{"compound": "ZrTiSe4", "space_group": "P2/m", "method": "r2SCAN+D3(BJ)", "lowest q = 0 optical phonon frequency ν_opt (minus sign if imaginary) [1/cm]": -30.99}
{"compound": "SrZn2Bi2", "space_group": "P-3m1", "method": "hybrid DFT (HSE06)", "bulk modulus [GPa]": 39}
{"compound": "La2AgAu", "space_group": "R-3m", "method": "DFT (PBEsol)", "density of states within about 0.2 eV of the Fermi energy [states/eV per atom]": 1.078, "average electron speed at the Fermi level [10⁵ m/s]": 3.111, "elastic stiffness c11 [GPa]": 64.30, "elastic stiffness c12 [GPa]": 37.07, "elastic stiffness c13 [GPa]": 50.38, "elastic stiffness c33 [GPa]": 84.90}
{"compound": "SrCu4As2", "space_group": "R-3m", "measured": "volume = 17.08 Å³/atom (diffraction)", "method": "DFT (PBEsol)", "volume [A^3/atom]": 16}
{"compound": "MoWS4", "space_group": "P-6m2", "method": "rVV10", "max. Γ phonon freq. (computed cell) [1/cm]": 444.1}
{"compound": "Sc3BiAs4O16", "space_group": "P2", "method": "DFT (r2SCAN)", "ρ [g/cc]": 5.503, "mean nearest-neighbour distance [Å]": 1.790, "unit-cell edge length a [Å]": 4.754, "b [Å]": 11.35, "lattice constant c [Å]": 5.030, "β angle of the conventional unit cell [°]": 90.94}
{"compound": "GaAl2As2P", "space_group": "I-4m2", "method": "DFT (r2SCAN)", "ρ [g/cc]": 3.831, "mean nearest-neighbour distance [Å]": 2.418, "unit-cell edge length a [Å]": 3.966, "lattice constant c [Å]": 16.78, "average distance from the P site to its 4 nearest neighbors [Å]": 2.392}
{"compound": "SrCdF4", "space_group": "Cmc21", "method": "DFT (r2SCAN)", "effective mass of electrons [m_0]": 0.61}
{"compound": "HfZrS4", "space_group": "P2/m", "system": "-2% uniaxial strain along [010]", "method": "r2SCAN+rVV10", "volume [A^3/atom]": 23}
{"compound": "Al3InTe4", "space_group": "Pm-3m", "method": "hybrid DFT (HSE06)", "volume [A^3/atom]": 26}
{"compound": "Ca4Zn2NiRu3", "space_group": "Cm", "method": "DFT (LDA)", "remark": "doubtful: it includes the strain energy of another functional's geometry", "mixing energy relative to Ca2ZnNi2 and Ca2ZnRu2 in the Immm structure [meV/atom]": 32.4}
{"compound": "YIn3O6", "space_group": "R3", "method": "DFT (r2SCAN)", "max. Γ phonon freq. (computed cell) [1/cm]": 602.5, "mixing energy relative to In2O3 and Y2O3 in the R-3c structure [meV/atom]": 13.46}